tetragonal lithium silver titanium sulfide (Li₂Ag₂TiS₄) [I4̄2m, tetragonal] by DFT (r2SCAN) => maximum phonon frequency 445 cm-1, maximum ωLO(Γ) 445 cm-1, mean phonon frequency 215 cm-1, TD derived from the average phonon frequency 413 K, maximum phonon gap 24 cm-1, vibrational energy at 0 K 40.0 meV/atom
La4N2Te3 [Pnma] by r2SCAN+rVV10 and r2SCAN => Froehlich coupling parameter of the electron polaron 1.43, electron polaron binding energy 45 meV, polaron effective mass m*p (electron) 0.96 mₑ, hole Fröhlich parameter αh 1.63, polaron binding energy Ep (holes) 52 meV, m* (hole polaron) 0.99 mₑ
tetragonal NiCr₂O₄ (nickel(II) chromite) [I4₁/amd, tetragonal] by r2SCAN+U and HSE06 => static dielectric constant 9.4
Ag6SbAsS6 [R3] by DFT (r2SCAN) => ΔE_hull 7 meV/atom, energy of cohesion 3.07 eV/atom, density 5.51 g/cc, formation enthalpy with spin-orbit coupling -0.184 eV/atom
trigonal C1 N2 O2 Tm2 [P3̄m1, trigonal], 600 K by DFT (r2SCAN) => frequency below which phonons contribute 50% of κL 76 cm-1, frequency below which phonons contribute 90% of κL 177 cm-1
SrSm2Al2O7 [I4/mmm], holes by r2SCAN + SOC => thermoelectric power (TEP) at 300 K with doping of 1e+18 per cubic centimetre 624 μV K⁻¹, thermoelectric power (TEP) at 300 K with doping of 1e+19 per cubic centimetre 426 μV K⁻¹, thermoelectric power (TEP) at 300 K with doping of 1e+20 per cubic centimetre 232 μV K⁻¹, thermoelectric power (TEP) at 300 K with doping of 1e+21 per cubic centimetre 84 μV K⁻¹
triclinic Cd₂P₂O₇ (cadmium diphosphate) [P1̄, triclinic], CB electrons by HSE06 + SOC => max. power factor/τ (T = 300 K) 2.8 ×10¹⁰ W/(m K² s), max. power factor/τ (T = 600 K) 7.6 ×10¹⁰ W/(m K² s), max. power factor/τ (T = 900 K) 14 ×10¹⁰ W/(m K² s)
hexagonal Bi1 C1 F1 O3 [P6̄2m, hexagonal], CB electrons by r2SCAN + SOC => max. power factor/τ (T = 300 K) 5.8 ×10¹⁰ W/(m K² s), max. power factor/τ (T = 600 K) 16 ×10¹⁰ W/(m K² s), max. power factor/τ (T = 900 K) 24 ×10¹⁰ W/(m K² s)
monoclinic B1 S3 Sn1 [P2₁/c, monoclinic] by r2SCAN+rVV10 and r2SCAN => Froehlich coupling parameter of the electron polaron 2.01, electron polaron binding energy 43 meV, polaron effective mass m*p (electron) 1.1 mₑ, hole Fröhlich parameter αh 2.58, polaron binding energy Ep (holes) 57 meV, m* (hole polaron) 2.3 mₑ
tetragonal Lu-Cu-In compound Lu₂Cu₂In [P4/mbm, tetragonal] by DFT (r2SCAN) => root-mean-square Fermi velocity 0.47 ×10⁶ m/s, ω_log 11 meV, Allen–Dynes root-mean-square phonon frequency ω2 13 meV, Eliashberg function moment 2∫ω α²F(ω) dω 71 meV², phonon energy at 50% of the integrated e-ph coupling strength λ 11 meV, ħω_max 24 meV
6H-zinc monoselenide [P6₃mc, hexagonal] by DFT (r2SCAN) (remark: without LO-TO splitting) => maximum zone-center phonon frequency (no LO-TO splitting) 243 cm-1 [lab value: ZnSe (zinc blende, F-43m): highest zone-centre phonon 205 cm⁻¹ (powder, 300 K, Raman scattering)]
monoclinic potassium neodymium palladium oxide (KNdPdO₃) [C2/m, monoclinic], 300 K by DFT (r2SCAN) => frequency below which phonons contribute 50% of κL 53 cm-1, frequency below which phonons contribute 90% of κL 196 cm-1
monoclinic barium strontium oxide (BaSr₅O₆) [C2/m, monoclinic] by DFT (r2SCAN) => average self-force constant of Ba 111 N/m, average self-force constant of Sr 115 N/m, average self-force constant of O 83 N/m
trigonal Cu1 Eu1 O6 Te1 [P3̄1c, trigonal], 600 K by DFT (r2SCAN) => a-axis κph within one 100 nm crystallite 3.8 W/(m·K), single-grain lattice thermal conductivity κl (b axis, 100 nm grain) 3.8 W/(m·K), κL along c in a single 100 nm grain 3.0 W/(m·K)
Rb2Zr3OF12 [R-3m] by DFT (r2SCAN) => u_rms of Rb along c at 298 K 0.150 Å, root-mean-square displacement of rubidium perpendicular to the c axis at 298 K 0.136 Å, u_rms of Zr along c at 298 K 0.079 Å, root-mean-square displacement of zirconium perpendicular to the c axis at 298 K 0.066 Å, u_rms of O along c at 298 K 0.103 Å, root-mean-square displacement of oxygen perpendicular to the c axis at 298 K 0.069 Å
InPSe2S2 [P1] by r2SCAN+rVV10 => ΔE_hull 26 meV/atom, energy of cohesion 3.37 eV/atom, density 3.93 g/cc
triclinic Ca1 Cr1 O7 P2 [P1̄, triclinic] by r2SCAN+U => directionally averaged linear thermal expansion coefficient αL at 100 K 5.7 ×10⁻⁶ K⁻¹, directionally averaged linear thermal expansion coefficient αL at 200 K 8.5 ×10⁻⁶ K⁻¹, directionally averaged linear thermal expansion coefficient αL at 300 K 9.7 ×10⁻⁶ K⁻¹, directionally averaged linear thermal expansion coefficient αL at 400 K 10.3 ×10⁻⁶ K⁻¹, directionally averaged linear thermal expansion coefficient αL at 500 K 10.7 ×10⁻⁶ K⁻¹, directionally averaged linear thermal expansion coefficient αL at 700 K 11.2 ×10⁻⁶ K⁻¹
orthorhombic copper magnesium rhodium oxide (CuMgRhO₄) [Imma, orthorhombic], 300 K by DFT (r2SCAN) => third- to second-order force ratio F3/F2 in percent at classical thermal displacements 16, four-phonon scattering as a percentage of all scattering of heat-carrying phonons 4, off-diagonal contribution to lattice thermal conductivity in percent 2
Zn2TiON2 [Cmc21] by DFT (r2SCAN) => spontaneous polarization Ps 112 μC/cm², upper-bound estimate of the polarization reversal barrier Eb 102 meV/atom, potential-well depth of the polar phase (upper limit) 78.6 meV/atom, upper bound on the theoretical polarization switching field 48.3 MV/cm, energy of the nonpolar reference structure relative to the polar phase 78.6 meV/atom
rhombohedral ordered Mg₀.₅Cd₀.₅Se [R3m, rhombohedral] by DFT (r2SCAN) => average static dielectric constant 8.0, mean polar phonon frequency 31 meV, average phonon energy 20 meV
cubic Zr-Hg compound ZrHg₃ [Pm3̄m, cubic] by DFT (r2SCAN) => SC gap 0.25 meV, superconducting gap spread 50 %, λL 54 nm, SC coherence length (ξ) 240 nm, phonon-enhanced Sommerfeld coefficient 13 mJ/(K² mol of formula units), density of states at the Fermi level for both spins 0.82 per eV per atom
Ba3Bi2O8 [R-3m], holes by r2SCAN + SOC => thermoelectric power (TEP) at 300 K with doping of 1e+18 per cubic centimetre 582 μV K⁻¹, thermoelectric power (TEP) at 300 K with doping of 1e+19 per cubic centimetre 386 μV K⁻¹, thermoelectric power (TEP) at 300 K with doping of 1e+20 per cubic centimetre 202 μV K⁻¹, thermoelectric power (TEP) at 300 K with doping of 1e+21 per cubic centimetre 96 μV K⁻¹
trigonal KNiIO₆ (potassium nickel(IV) periodate) [P312, trigonal], CB electrons by r2SCAN + SOC (remark: The electrons are so heavy that they may hop rather than move in bands, which the calculation assumes) => max. power factor/τ (T = 300 K) 15 ×10¹⁰ W/(m K² s), max. power factor/τ (T = 600 K) 19 ×10¹⁰ W/(m K² s), max. power factor/τ (T = 900 K) 19 ×10¹⁰ W/(m K² s)
Na5GaGe2 [P21/m], electrons by HSE06 + SOC => thermoelectric power (TEP) at 600 K with doping of 1e+18 per cubic centimetre -283 μV K⁻¹, thermoelectric power (TEP) at 600 K with doping of 1e+19 per cubic centimetre -171 μV K⁻¹, thermoelectric power (TEP) at 600 K with doping of 1e+20 per cubic centimetre -91 μV K⁻¹